ZrO2 [Pbcn] by PBEsol (remark: without LO-TO splitting) → maximum zone-center phonon frequency (no LO-TO splitting) 757 cm^-1; vs measured: ZrO2 (monoclinic, P21/c): highest zone-centre phonon = 757 cm⁻¹ (highest Raman-active mode, Raman spectroscopy)
RuPtPdNi [Pmmm] by PBEsol → lowest zone-center optical phonon frequency (negative if imaginary) 139.2 cm^-1
Mg3NiAs2O9 [C2/m] by PBE+U → E_f -2.2 eV per atom
β-Si3N4 [P63/m], +1.2% biaxial strain in the (0001) plane by GFN1-xTB (tight binding) → atomic volume 12 Å^3/atom; vs measured: unstrained Si3N4 (P63/m): volume = 10.39 Å³/atom (200 K, diffraction)
CoRuAl2 [P4/mmm], -1.5% uniaxial strain along [001] by PBEsol (remark: without LO-TO splitting) → maximum zone-center phonon frequency (no LO-TO splitting) 399 cm^-1
TiV3O8 [C2/m], +2.25% shear strain between [100] and [010] by HSE03 → net spin moment 0.2 μB per atom
zinc-blende GaN [F-43m] by PBE (remark: without LO-TO splitting) → maximum zone-center phonon frequency (no LO-TO splitting) 513 cm^-1; vs measured: highest zone-centre phonon = 552 cm⁻¹
Zr6CN5 [P-3m1] by PET-MAD-S 1.6 (machine-learned potential) → elastic stiffness c44 168.1 GPa, νH 0.229, longitudinal wave velocity of the polycrystalline aggregate 7.516 km/s, transverse sound velocity vt of the polycrystalline aggregate 4.456 km/s, Debye temperature from elastic constants 636.1 K